According to PET-MAD-S 1.6 (machine-learned potential), the (100) surface of MgIrZn2 [I-4m2, tetragonal] (7.5 Å film) has an E_surf of 1.44 J m⁻².
According to r2SCAN, a neutral Pt-on-Rh antisite in RhPtSi [F-43m] (48-atom cell, from the pure elements) has a formation energy of -0.01 eV.
According to r2SCAN, a neutral Sn-on-Ni antisite in Ni2AuSn4 [R-3m] (28-atom cell, from the pure elements) has a formation energy of 2.51 eV.
According to PBEsol, Mg substituting for Ge in Bi4Ge3O12 [I-43d] (1 in 6) has a calculated largest E_g near the Fermi energy of 3.171 eV and a calculated highest occupied to lowest unoccupied eigenvalue gap of 0.119 eV. When undoped Bi4Ge3O12 (eulytite, I-43d) is measured, the band gap is 4.1 eV (298 K, approximate).
According to PBEsol, the (11-20) surface of MgBiO3 [R-3, rhombohedral] (11.1 Å film) has a CBM depth below vacuum of 4.90 eV.
According to LDA, KNa2Au3C6 [C2/m] (remark: doubtful: it includes the strain energy of another functional's geometry) has a mixing enthalpy with respect to P4/mmm NaAuC2 and P4/mmm KAuC2 of 16.49 meV/atom.
According to HSE06+D3(BJ), Si substituting for Se (site 4 of 4) in 4H-NbSe2 [P-6m2] (3.12% Si) (remark: doubtful: the cells may differ in a second way, such as a distortion that only some of them made, so their differences needn't come from the stated change) has a density of states within about 0.4 eV of the Fermi energy of 0.462 states/eV per atom.
According to GAM, the (11-20) surface of Cs4KH5 [R-3m] (6.5 Å film) (remark: doubtful: it includes the strain energy of another functional's geometry) has an E_surf of 0.23 J m⁻².
According to vdW-DF, the (110) surface of ScInZnSe3 [Cmcm, orthorhombic] (3.7 Å film) has an ionisation energy of 4.87 eV.
At the r²SCAN+D3(BJ)-ATM level, the (110) surface of CaZnSn [F-43m, cubic] (4.7 Å film) (remark: doubtful) shows a density of states within about 0.2 eV of the Fermi energy of 0.378 states/eV per atom.
According to PBEsol, the (010) surface of Na2Li2NpO5 [Cm] (6.7 Å film) has a largest local magnetic moment (spin contribution) of 0.920 μB.
At the SevenNet-l3i5 (machine-learned potential) level, chromium replacing iron (CrFe) (next to 3 Co, 10 Fe and 1 Ge) in Fe6CoGe [R-3m, rhombohedral] (1 in 24) shows a substitution energy E_sub of 0.13 eV.
At the LDA+U level, the (001) surface of Ti2GeO6 [P42/mnm] (4.4 Å film) (remark: doubtful: it includes the strain energy of another functional's geometry) shows an E_surf of 2.72 J m⁻².
At the HSE06 level, Ca5MnSe6 [C2/m, monoclinic] shows a calculated largest E_g near the Fermi energy of 2.821 eV, a calculated highest occupied to lowest unoccupied eigenvalue gap of 2.821 eV and a largest local magnetic moment (spin contribution) of 4.696 μB.
At the r²SCAN+rVV10 level, the (11-20) surface of SrLaTeSe [R3m] (4.4 Å film) shows an E_surf of 0.83 J m⁻².
According to PBEsol, rubidium replacing cesium (RbCs) in Cs2ThBrI5 [I4mm, tetragonal] (1 in 8) has a substitution energy E_sub of 0.30 eV.
According to r2SCAN, Y3MnAl3Ge2 [P-62m, hexagonal] (remark: doubtful) has a bulk elastic modulus of 84 GPa.
According to r²SCAN+SOC, lanthanum replacing scandium (LaSc) (next to 10 Cu and 8 Ni) in Sc2Ni5Cu5 [Pmmm, orthorhombic] (1 in 4) has a substitution energy E_sub of -0.14 eV.
At the HSE06 level, the (11-20) surface of La3ZnN [R-3c, rhombohedral] (14.1 Å film) shows a vacuum work function of 2.15 eV.
At the sX-LDA level, the (110) surface of KTaN2 [I-42d, tetragonal] (8.2 Å film) shows a calculated lowest direct band-gap energy E_dir of 1.457 eV. Experimentally, bulk KTaN2 (Pbca) has a band gap of 2.5 eV (powder, diffuse reflectance).
At the r2SCAN level, CaCu2Al [R-3m, rhombohedral] shows a volume per atom of 19.3 Å^3/atom.
According to r²SCAN+SOC, the (11-20) surface of Mg4Pt2GaSi [P-6m2, hexagonal] (10.8 Å film) has a vacuum work function of 4.28 eV.
At the r²SCAN+rVV10 level, YbNiAl [P-62m, hexagonal] shows a density of states within about 0.2 eV of the Fermi energy of 1.450 states/eV per atom.
According to SG4, zirconium replacing strontium (ZrSr) in Sr2Ag3GaAl4 [P-4m2, tetragonal] (25% Zr) has a density of states within about 0.4 eV of the Fermi energy of 0.435 states/eV per atom.